DFT results

As measured, ZrSiO4 (I41/amd) has a band gap of 7.1 eV (estimate from synchrotron-excited luminescence spectra). We ran DFT-PBEsol on ZrSiO$_{4}$ [Ia-3d, cubic] and found that its computed bandgap is 2.02 eV.

We ran DFT-r2SCAN on Ti2GaGeC [P21/m] and found that its average volume per atom is 14.6 Å^3/atom.

When the (010) surface of Mo5InB5 [Cmmm] is calculated with the study of adsorption in HSE06+D4 (starting from r2SCAN's structures), the HSE06+D4 adsorption energy of oxygen is 1.13 eV.

We ran DFT-r2SCAN on SrLaCuS3 [Pnma] and found that its net magnetization is 0.00 Bohr magnetons per atom.

We ran r2SCAN+rVV10 on InGa$_{5}$Sb$_{29}$ [P3m1, trigonal] and found that its average volume per atom is 29.9 Å^3/atom.

When the (10-13) surface of Cs2Au [P63/mmc] is calculated with r2SCAN+rVV10, the vacuum work function is 1.98 eV.

We ran r2SCAN+rVV10 on OsSbS [Fdd2] (no spin) and found that its heat of formation is -0.32 eV/atom.

We ran DFT-r2SCAN on Ce$_{2}$AsO$_{2}$ [Pnma, orthorhombic] (remark: the magnetic order is undecided) and found that its net magnetization is 0.20 Bohr magnetons per atom.

When Ba$_{3}$(O$_{2}$)$_{7}$ [C2/m, monoclinic] is calculated with r2SCAN+rVV10, the heat of formation is -1.15 eV/atom.

We ran DFT-r2SCAN on Li$_{3}$VO$_{4}$ [Pmn2$_{1}$, orthorhombic] and found that its incompressibility is 70 GPa.

We ran DFT-r2SCAN on TaNiTe$_{2}$ [Pmna, orthorhombic] and found that its incompressibility is 33 GPa.

We ran DFT-r2SCAN on perovskite NdLuO$_{3}$ (remark: 4f moments left out) and found that its net magnetization is 0.00 Bohr magnetons per atom.

When the (101) surface of Cu2ZnSiSe2S2 [C2] is calculated with DFT-r2SCAN, the γ$_{surf}$ is 0.50 J/m2.

When Mg$_{3}$Be$_{4}$Te$_{7}$ [C2, monoclinic] is calculated with a search for surface states (r2SCAN+rVV10) (remark: may differ on a face or cut of like energy), the computed intrusion of empty surface bands into the bulk gap is 0.08 eV, the computed intrusion of filled surface bands into the bulk gap is 0.00 eV and the computed combined extension of occupied and unoccupied surface states into the gap is 0.08 eV.

We ran DFT-r2SCAN on the (112) surface of TiPt6Zn [P4/mmm] and found that its vacuum work function is 5.25 eV.

When KBeSb [P4/nmm] is calculated with DFT-HSE06, the computed E$_{g}$ (direct) is 0.60 eV.

We ran r2SCAN+U+rVV10 on TiVO$_{4}$(OH) [P-1, triclinic] and found that its average volume per atom is 9.3 Å^3/atom.

When Y$_{2}$Cu$_{8}$InSn [P-4m2, tetragonal] is calculated with DFT-r2SCAN, the average volume per atom is 15.5 Å^3/atom.

We ran DFT-HSE06 on CaAlCrO$_{4}$ [Pnma, orthorhombic] and found that its computed bandgap is 5.12 eV.

When a dilute solid solution of copper in MgSc$_{2}$NbN$_{4}$ [Cmmm, orthorhombic] is calculated with DFT-r2SCAN, the copper heat of solution is 1.53 eV, the solution energy of Cu at the solubility limit is 1.53 eV, the Cu impurity relaxation volume Ω$_{rel}$ is 1.6 Å3 and the solution enthalpy difference (at saturation minus from the element) is 0.00 eV.

We ran DFT-r2SCAN on TiVN [I-4m2, tetragonal] and found that its average volume per atom is 11.7 Å^3/atom.

When ScSbF$_{8}$ [C2/m, monoclinic] is calculated with DD-r2SCANH with spin-orbit coupling, the E$_{g}$^dir − E$_{g}$ (DD-r2SCANH) is 0.00 eV.

When Ta2CoAl3 [R-3m] is calculated with DFT-r2SCAN, the average volume per atom is 14.6 Å^3/atom.

We ran DFT-r2SCAN on Ti$_{3}$Ge$_{2}$C$_{2}$ [P-3m1, trigonal] and found that its mass density is 5.61 g/cm3, its cohesion energy is 6.05 eV/atom and its N(E$_{F}$) is 0.241 per eV per atom.

When AgMg$_{3}$PdVO$_{4}$(PO$_{4}$)$_{2}$ [C2/c, monoclinic] is calculated with r2SCAN+rVV10, the net magnetization is 0.00 Bohr magnetons per atom.

We ran DFT-r2SCAN on the (110) surface of Cs2Mg2Mo3O12 [P213] (remark: perhaps lowered by a distortion) and found that its γ$_{surf}$ is 0.48 J/m2.

When In4Nb3O6 [P21/m] is calculated with r2SCAN+rVV10, the average volume per atom is 14.8 Å^3/atom.

We ran DFT-r2SCAN on CsCo$_{24}$Ge$_{26}$ [Pm, monoclinic] and found that its heat of formation is -0.01 eV/atom.

We ran r2SCAN+rVV10 on Hg$_{2}$(S$_{3}$)(SO$_{4}$) [P-1, triclinic] and found that its shear elastic modulus is 12 GPa and its E is 31 GPa.

We ran DFT-r2SCAN on TiB3O6 [C2/m] and found that its mass density is 2.37 g/cm3, its energy relative to the most stable decomposition products is 46 meV atom⁻¹ and its cohesion energy is 6.71 eV/atom.

Experiment gives WCoB (Pnma) a density of 13.69 g/cm³. We ran DFT-r2SCAN on WCoB [Pnma, orthorhombic] and found that its mass density is 13.94 g/cm3, its energy relative to the most stable decomposition products is -18 meV atom⁻¹, its cohesion energy is 6.65 eV/atom and its N(E$_{F}$) is 0.20 per eV per atom.

When the (11-21) surface of Ta4PtZn2 [P6/mmm] is calculated with DFT-r2SCAN, the vacuum work function is 4.04 eV.